Simulation summary

At the RPBE level, tungsten oxide tetrafluoride [P-1, no. 2] (remark: it relaxed far from the starting structure) shows a theoretical band gap of 4.70 eV.
At the r2SCAN0 level, strontium lithium aluminum nitride [P-1, no. 2] shows an energy of formation of -1.40 eV per atom.
At the rVV10 level, PbFeO(BO3) [Pnma, no. 62] shows a theoretical band gap of 0.19 eV.
At the optB86b-vdW level, erbium(III) chloride [C2/m, no. 12] shows a volume of 29.1 Å³ per atom.
According to DFT-PBEsol, EuPd2Si2 [I4/mmm, no. 139] has an energy of formation of -0.91 eV per atom.
According to DFT (LDA), uraninite (uranium(IV) oxide) has an elastic constant C33 of 418 GPa, an elastic constant C44 of 87.3 GPa and an elastic constant C66 of 87.3 GPa. As measured, UO2 (Fm-3m) has a C44 of 64.1 GPa (single crystal, 300 K).
At the DFT-HSE06 level, ilmenite cobalt metatitanate (lattice parameters and atomic positions from r2SCAN+U) (remark: on the structure from r²SCAN+U, of the electrons alone, at long wavelengths) shows a refractive index of 2.27 and a birefringence of 0.173.
According to HSE06+D3, A15 Nb3Pb has an energy of formation of -0.06 eV per atom. When Nb3Pb (Pm-3n) is measured, the formation enthalpy is -41.6 kJ/mol (high-temperature direct synthesis calorimetry).